In the lab, unstrained C (diamond, Fd-3m) shows a band gap of 5.5 eV. According to DD-RSH-CAM, C in Fd-3m (-1.5% uniaxial strain along [110], other dimensions held) has a calculated E$_{g}$ of 5.57 eV. According to PBEsol+U+SOC, tetragonal Ag$_{2}$ScSi$_{2}$ in I4/mmm (on the lattice of EuAg2Si2) has a calculated E$_{g}$ of 0.00 eV.